Compound  Space group  Case  Functional  Result  experiment
scandium gallium aluminum nitride (ScGa$_{2}$AlN$_{4}$)  P$\bar{4}$2m  -2.4% biaxial strain in the (100) plane, other dimensions held  GGA-PBEsol  calculated lowest direct bandgap 3.177 eV  -
Pb$_{3}$CdSSe$_{3}$  Imm2  +1% biaxial strain in the (001) plane, other dimensions held  HSE  calculated lowest direct bandgap 1.617 eV  -
rutile MgF2  P42/mnm  started as rutile  GW (G0W0 from r2SCAN)  calculated lowest direct bandgap 11.91 eV  band gap = 12.4 eV (reflectance)
GaSb$_{2}$O$_{4}$Br  P4/mmm  -  HSE  calculated lowest direct bandgap 2.591 eV; median optical excitation energy 6.942 eV  -
InGaAl3N5  R3m  -1.5% biaxial strain in the (0001) plane  GGA-PBEsol  calculated lowest direct bandgap 1.163 eV  -
potassium gold arsenide (K$_{2}$AuAs)  Cmcm  -  GGA-PBEsol  calculated lowest direct bandgap 0.925 eV  -
ordered AlP$_{0.5}$Sb$_{0.5}$  P$\bar{4}$m2  -  WC  calculated lowest direct bandgap 0.537 eV  -
cesium rubidium selenide (CsRbSe)  P4/nmm  on the lattice of CsKSe  PBEsol+D3(BJ)  calculated lowest direct bandgap 1.875 eV  -